## Fe<sub>3</sub>Ge (space group Pm-3m, no. 221), (001) biaxial strain, ε<sub>∥</sub> = +1.6%, ε<sub>⊥</sub> = 0
HSE06 hybrid DFT results
total magnetic moment per atom: 2.14 μB/atom
expt.: unstrained Fe3Ge (cubic L1_2 (ε1), Pm-3m): saturation moment per atom = 1.65 μB (0 K)

## rock-salt yttrium nitride, +1.5% isotropic strain within the (001) plane
vdW-DF results
volume per atom: 15.5 Å3/atom
expt.: unstrained YN (Fm-3m): volume = 14.65 Å³/atom (diffraction)

## ordered MgSe<sub>0.4</sub>Te<sub>0.6</sub> (space group I-4m2, no. 119), uniaxially strained by -0.8% along [001]
SevenNet-0 (machine-learned potential) results
volume per atom: 31.2 Å3/atom

## W<sub>3</sub>TiTa (space group I4mm, no. 107)
SevenNet-l3i5 (machine-learned potential) results
frequency of the lowest Γ-point optical mode (negative values denote imaginary frequencies): 89.58 cm^-1

## ordered Ga<sub>0.4</sub>Al<sub>0.6</sub>Sb (space group R3m, no. 160), at 4 GPa
DFT (PBEsol) results
volume per atom: 27.1 Å3/atom

## Al<sub>3</sub>GaBAs<sub>5</sub> (space group R3m, no. 160)
PET-OMat-S (machine-learned potential) results
C<sub>44</sub>: 38.15 GPa
Voigt-Reuss-Hill Poisson ratio ν<sub>VRH</sub>: 0.251
empirically estimated Vickers hardness: 6.383 GPa
isotropic aggregate V<sub>P</sub>: 5.573 km s⁻¹
S-wave velocity of the polycrystalline material: 3.212 km s⁻¹
Θ<sub>D</sub> (elastic): 380.5 K

## SnW<sub>2</sub>S<sub>3</sub>Se<sub>3</sub> (space group Cm, no. 8)
HSE06+D3(BJ) results
calculated bandgap energy: 0.80 eV

## Ca<sub>3</sub>BPO<sub>3</sub> (space group P6<sub>3</sub>/mmc, no. 194)
DFT (PBEsol) results
polarization-averaged long-wavelength refractive index: 2.252
signed birefringence (n<sub>ε</sub> − n<sub>ω</sub>): -0.132